Computed values

- Rb2CdI3Cl [Immm], on the lattice of Rb2MgI3Cl: DD-r2SCANH calculated band gap 4.1 eV
- Mo4GeC2Sb [#187], lattice fixed to that of Nb4GeC2Sb: DFT (r2SCAN) mean nearest-neighbor separation 2.346 angstrom, ⟨d_NN⟩ (Mo site, 3-fold coordination) 2.191 angstrom
- RhLuF6 [#148]: r2SCAN-L volume per atom 14 Å³/atom
- NaBrF2 [#194], uniaxial strain ε = -1.5% along [0001]: DFT (PBEsol) total energy per atom referenced to zero strain 0.682 meV atom⁻¹, longitudinal stress in uniaxial tension (+) or compression (−) -0.783 GPa
- Zn3Pt2Sc [#191]: DFT (LDA) formation enthalpy -0.7 eV per atom
- HgAg2SiTe2Se2 [#7]: DFT (LDA) (remark: doubtful: it includes the strain energy of another functional's geometry) mixing energy relative to Ag2HgSiTe4 and Ag2HgSiSe4 in the Pmn21 structure 4.746 meV atom⁻¹
- Ru2V [#71], biaxially strained by +0.8% in the (100) plane: OFR2 density of states N(E) averaged over approximately E_F ± 0.2 eV 1.348 states/eV per atom, average v_F 3.264 10⁵ m/s, total energy per atom referenced to zero strain 2.129 meV atom⁻¹, direction-averaged in-plane stress σ_ip (positive for tension) 3.748 GPa
- Zr4GeSi [#97]: PET-OMat-S (machine-learned potential) bulk elastic modulus 122 GPa
- AgY3Mg3Si2 [#189]: hybrid DFT (HSE06) density of states N(E) averaged over approximately E_F ± 0.2 eV 0.240 states/eV per atom
- Bi4Se3O4 [Amm2]: DFT (PBEsol) calculated E_g^dir 0.927 eV
- Ga3Cu2La [#191]: SG4 volume per atom 17 Å³/atom
- Pd2Fe7 [P-31m]: HSEsol magnetic moment per atom 2.5 μB/atom
- oxide argyrodite Li6PO5Br: RPA@r2SCAN formation enthalpy -2.4 eV per atom
- LaAl [#221]: DFT (r2SCAN) elastic stiffness c44 52.86 GPa, Poisson's ratio ν_H in the Hill approximation 0.242, isotropic aggregate V_P 4.347 km/s, polycrystalline transverse sound velocity 2.536 km/s, Debye temperature (elastic) 277.0 K
- TiSn2S3Se3 [#156]: rVV10 (remark: without LO-TO splitting) highest-frequency Γ mode without LO–TO splitting 317 1/cm
- HfK2H6 [#189]: DFT (PBEsol) (remark: without LO-TO splitting) highest-frequency Γ mode without LO–TO splitting 1406 1/cm
- ZnTiGe [#187]: optPBE-vdW (remark: without LO-TO splitting) highest-frequency Γ mode without LO–TO splitting 228 1/cm
- HfPdNi2Ge2 [P4mm]: PET-OMat-S (machine-learned potential) elastic stiffness c44 33.60 GPa, Poisson's ratio ν_H in the Hill approximation 0.384, isotropic aggregate V_P 4.464 km/s, polycrystalline transverse sound velocity 1.938 km/s, Debye temperature (elastic) 264.8 K
- ZnPtPd2 [P4/mmm]: optB88-vdW density of states N(E) averaged over approximately E_F ± 0.2 eV 0.983 states/eV per atom
- Cu3Rh2 [#166]: HSE03 lowest zone-center optical phonon frequency (negative if imaginary) 66.76 1/cm
- BaSr3Pd [Pm-3m]: AM05 formation enthalpy -0.2 eV per atom
- ZnBaSbH [#156]: DSH calculated E_g^dir 2.061 eV
- AuCsSe2O8 [#2]: DFT (PBEsol) lowest zone-center optical phonon frequency (negative if imaginary) 42.80 1/cm, direction-averaged optical dielectric constant 3.285, directionally averaged long-wavelength refractive index 1.813
- vanadium dioxide(R): PBEsol+DMFT maximum PM-phase persistent d-shell moment 0.652 Bohr magnetons, largest instantaneous d-electron local moment 1.572 Bohr magnetons, mass enhancement factor 2.037
- Ga3N2As [#156], biaxially strained by -2% in the (10-10) plane: PBEsol+D3(BJ) density of states N(E) averaged over approximately E_F ± 0.4 eV 0.094 states/eV per atom
- chalcopyrite cadmium germanium phosphide [#122], biaxially strained by -1% in the (001) plane: hybrid DFT (HSE06) a-axis lattice constant 5.705 angstrom, c lattice constant 10.96 angstrom, mass density 4.599 g/cc, mean nearest-neighbor separation 2.388 angstrom, minimum first-shell coordination distance d_min of Cd 2.554 angstrom, longest Cd–neighbour distance in the first coordination sphere 2.554 angstrom; vs measured: unstrained CdGeP2 (I-42d): a = 5.74 Å; unstrained CdGeP2 (chalcopyrite, I-42d): density = 4.48 g/cm³
- KTaO3 [Pm-3m], +1.5% biaxial strain in the (110) plane: hybrid DFT (HSE06) calculated band gap 3.4 eV; vs measured: unstrained KTaO3 (perovskite, Pm-3m): band gap = 3.5 eV (approximate)
- VWO5 [Amm2]: DFT (r2SCAN) (remark: without LO-TO splitting) highest-frequency Γ mode without LO–TO splitting 829 1/cm
- Al2Ag4TiSc [#123]: DFT (r2SCAN) density of states N(E) averaged over approximately E_F ± 0.2 eV 0.319 states/eV per atom
- ZrHf5O3 [#157]: DFT (PBEsol) formation enthalpy -1.8 eV per atom
- lanthanum tantalate [#36]: DD-r2SCANH calculated band gap 5.7 eV
- Ge2SeS [#26]: r2SCAN+rVV10 mass density 4.753 g/cc, mean nearest-neighbor separation 2.455 angstrom, a-axis lattice constant 3.705 angstrom, cell length b 4.495 angstrom, c lattice constant 10.76 angstrom, average nearest-neighbor distance around Se (CN = 3) 2.551 angstrom